DFT results

HfNi3Ge2 in P63/mmc by r2SCAN+rVV10 → average DOS within approximately ±0.4 eV of the Fermi level 0.545 states/eV per atom
tetragonal Hf₆MoAl in I4/mmm, (100)-oriented surface, 6.8 Å slab by HSE06 → average DOS within approximately ±0.2 eV of the Fermi level 0.740 states/eV per atom
Cd6HgSeTe6 in R3m, Sb substituting for Te (site 4 of 6), 1 in 18 by r2SCAN+D4 → energy of substitution 1.21 eV
Ga7AlTe3Se5 in P3m1, Br substituting for Se (site 2 of 5), 1 in 15 by vdW-DF2 (remark: doubtful: it includes the strain energy of another functional's geometry) → energy of substitution 1.17 eV
rhombohedral ZnAl₄As₄Se in R3m, (112̄0)-oriented surface, 6.0 Å slab by sX-LDA → calculated lowest direct band-gap energy E_dir 0.770 eV
monoclinic Sr₂V₂O₇ (strontium pyrovanadate) in C2/m by HSE06 → calculated widest band gap in the vicinity of the Fermi level 5.010 eV, calculated energy gap between occupied and unoccupied states 5.010 eV; vs experiment: Sr2V2O7 (P-1): band gap = 2.97 eV (powder, UV-visible absorption edge)
trigonal CoNi₂Ga₆ in P3̄m1, (101̄0)-oriented surface, 10.4 Å slab by HSE06 → electron work function 4.42 eV
rhombohedral InAlAsSb in R3m, Sn substitutional on Sb (next to 1 Al and 3 In), 1 of 8 replaced by PET-OMat-S (machine-learned potential) → energy of substitution 0.59 eV
monoclinic SnGe₁₁ in Pm, P substitutional on Ge (site 1 of 11), 1 of 44 replaced by WC (remark: doubtful: it includes the strain energy of another functional's geometry) → energy of substitution 0.40 eV
trigonal In₂Ga₂N₃As in P3m1, (112̄0)-oriented surface, 5.3 Å slab by HSE06 → calculated lowest direct band-gap energy E_dir 1.348 eV
tetragonal Ga₄As₂PBi in P4̄2m by PBEsol → mean atomic volume 24.1 Å3/atom
monoclinic Mg₂Cd₂HgSeTe₄ in Cm by HSE06 → Hill-averaged shear modulus G_H 14.60 GPa, VRH Young's modulus 39.07 GPa, mixing enthalpy with respect to Imm2 Cd₄HgSeTe₄ and Imm2 Mg₄HgSeTe₄ 1.373 meV per atom, Poisson's ratio ν_H in the Hill approximation 0.337, longitudinal wave speed c_L in a polycrystal 3.352 km s⁻¹, transverse wave speed c_T in a polycrystalline solid 1.660 km s⁻¹